DFT results

Calculations on gamma-tellurium(IV) oxide with DFT (r2SCAN) yield an average volume per atom of 15.9 Å³/atom. Experimentally, TeO2 (P212121) has a volume of 15.23 Å³/atom (diffraction).